First-principles data

Q: What does HSE06 give for ZrVCu [Imma] (fixed ZrVIr cell) (remark: doubtful: the cells may be in different spin or electronic states, so their differences needn't come from the stated change)?
A: The magnetization M is 0.5 μB/atom.

Task: estimate the PBEsol+SOC result for LaCo2SbAs [Fmm2].
Answer: magnetization M 0.3 μB/atom

Task: estimate the rSCAN result for TiAuAg<sub>2</sub> [I4/mmm] (fixed ScAuAg<sub>2</sub> cell).
Answer: magnetization M 0.3 μB/atom

Task: estimate the TASK result for NiPtCl<sub>6</sub> [R-3].
Answer: magnetization M 0.2 μB/atom

Task: estimate the r2SCAN result for Cu3Au-type VPt<sub>3</sub> (uniaxially strained by +1.5% along [001]) (remark: doubtful).
Answer: magnetization M 0.3 μB/atom
When unstrained VPt3 (Pm-3m) is measured, the saturation moment per atom is 0.025 μB (4.2 K, high-field magnetization to 150 kOe).

Q: What does PBEsol give for BaTiMnP<sub>2</sub>O [Pmmm]?
A: The magnetization M is 0.4 μB/atom.

Task: estimate the PBEsol result for YMn2Ge2 [I4/mmm].
Answer: magnetization M 0.8 μB/atom

Task: estimate the TASK result for MnSnN<sub>2</sub> [I-42d] (fixed ZnSnN<sub>2</sub> cell).
Answer: magnetization M 1.2 μB/atom

Q: What does TM give for BaMnGe [P4/nmm] (-2% equibiaxial strain in (100))?
A: The magnetization M is 1.2 μB/atom.

Q: What does HSE06 give for TiIrCoAl [F-43m] (at p = 8 GPa)?
A: The magnetization M is 0.2 μB/atom.

Q: What does LDA give for HfVI<sub>6</sub> [P-31m] (remark: not the ground state)?
A: The magnetization M is 0.4 μB/atom.

Q: What does AM05 give for CuCoPd<sub>2</sub>As<sub>2</sub> [P-4m2]?
A: The magnetization M is 0.1 μB/atom.

Task: estimate the PBEsol result for SmIr<sub>2</sub>Ge<sub>2</sub> [I4/mmm].
Answer: magnetization M 1.2 μB/atom

Task: estimate the HSE06 result for LiRuF<sub>6</sub> [P312] (+1% equibiaxial strain in (11-20)).
Answer: magnetization M 0.4 μB/atom

Task: estimate the OFR2 result for Fe2AlGe [P4/mmm].
Answer: magnetization M 0.1 μB/atom

Task: estimate the r2SCAN result for ReFe<sub>4</sub> [I4/mmm].
Answer: magnetization M 2.0 μB/atom

Q: What does revTPSS give for Mn<sub>3</sub>Mo [Immm] (remark: doubtful)?
A: The magnetization M is 1.9 μB/atom.

Q: What does r2SCAN give for Mn7Ir [I4/mmm] (remark: doubtful)?
A: The magnetization M is 0.5 μB/atom.

Task: estimate the PBEsol+SOC result for Fe4Sn3 [I4/mmm].
Answer: magnetization M 1.4 μB/atom

Q: What does HSE06 give for Au₂Ni₄MnMgN₂ [No. 139] (remark: not the ground state)?
A: The magnetization M is 0.6 μB/atom.

Q: What does r2SCAN give for Fe<sub>3</sub>MnB<sub>2</sub> [Fmm2]?
A: The magnetization M is 1.6 μB/atom.

Q: What does WC give for TiFeCoSi [F-43m] (+1.5% equibiaxial strain in (001), other strain components zero)?
A: The magnetization M is 0.2 μB/atom.
In the lab, unstrained TiFeCoSi (F-43m) shows a saturation moment per atom of 0.3108 μB (magnetometry).

Task: estimate the r2SCAN result for Co8RhPt [P4/m].
Answer: magnetization M 1.7 μB/atom

Q: What does MS2 give for cubic antiperovskite Mn<sub>3</sub>InN?
A: The magnetization M is 1.9 μB/atom.
Measurements on it find a saturation moment per atom of 0.618 μB (perovskite, ferromagnetic, per Mn atom).